Simulation summary

Ba2MgSe3 in Pnma was studied in r2SCAN+rVV10, where its calculated band gap equals 2.39 eV. Within HSE06, Ti(SO4)(OH)2 in Pnma is found to have a calculated band gap of 4.62 eV. CdGaSbTe in R3m was studied in HSE06, where its calculated band gap equals 0.69 eV. Within HSE06, Mg24HgZn7O32 in P4/mmm is found to have a calculated band gap of 2.60 eV. Within LDA, Pd7In in Fm-3m is found to have a calculated band gap of 0.00 eV. Within r²SCAN, Na3NbO4 in P1 (no spin) is found to have a calculated band gap of 4.47 eV. RbInTeSe in Ima2 was studied in HSE06, where its calculated band gap equals 2.42 eV. In the lab, CsInSe2 (phase not stated) shows a band gap of 2.81 eV. Within HSE06, CsInSe2 in C2/c is found to have a calculated band gap of 2.71 eV. Within HSE06, LiY8Cu3P4O8 in P-3m1 is found to have a calculated band gap of 1.23 eV. Mg3Si2Te6 in P-31c was studied in HSE06, where its calculated band gap equals 1.98 eV. rhabdophane-type CePO4 was studied in r2SCAN+U, where its calculated band gap equals 1.99 eV. Ca2Hf3O8 in P-1 was studied in HSE06, where its calculated band gap equals 5.64 eV. Within HSE06, SrCa2Te2I2 in R-3m is found to have a calculated band gap of 3.03 eV. Within r2SCANh, SrZrN2 in R-3m is found to have a calculated band gap of 1.19 eV. Within HSE06, RaCO3 in Pnma is found to have a calculated band gap of 6.29 eV. Within DD-r2SCANH with spin-orbit coupling, (CO2)(TeF6) in Cmmm is found to have a calculated band gap of 8.86 eV. Within HSE06, pyrochlore Gd2Mo2O7 is found to have a calculated band gap of 0.65 eV. As measured, ZnS (F-43m) has a band gap of 3.84 eV (β, zincblende). zinc-blende ZnS in F-43m was studied in r2SCANh, where its calculated band gap equals 3.37 eV. Within r²SCAN, PaHfO4 in P2/c is found to have a calculated band gap of 0.70 eV. Within HSE06, MnV2Te3 in P63/mcm is found to have a calculated band gap of 1.54 eV. Within G0W0 with spin-orbit coupling, InSb2Se in P-1 is found to have a calculated band gap of 0.96 eV. Within r²SCAN, LuMo(PO4)3 in R3c is found to have a calculated band gap of 1.74 eV. Mg4W3TeO16 in P2 was studied in HSE06, where its calculated band gap equals 4.61 eV. CsAlTh2Ti2O10 in P21/c was studied in HSE06, where its calculated band gap equals 4.80 eV. Mg3ZnN2F2 in Imm2 was studied in r2SCAN+rVV10, where its calculated band gap equals 1.99 eV. Within GW (G₀W₀@r2SCAN), scheelite-type BaWO4 in I41/a is found to have a calculated band gap of 7.36 eV. When CuAlTe2 (I-42d) is measured, the band gap is 2.06 eV. Within HSE06, chalcopyrite CuAlTe2 is found to have a calculated band gap of 2.27 eV. SrMgGe in Pnma was studied in r2SCANh, where its calculated band gap equals 0.62 eV. Within HSE06, Tl2SrO2 in R-3m is found to have a calculated band gap of 2.46 eV. Within HSE06, PbHg3In2Te8 in P-4 (remark: without spin-orbit coupling) is found to have a calculated band gap of 0.24 eV. Within DD-r2SCANH with spin-orbit coupling, CaMgTe2 in R-3m is found to have a calculated band gap of 2.66 eV. Within HSE06, LiMgNiSb in F-43m is found to have a calculated band gap of 0.00 eV.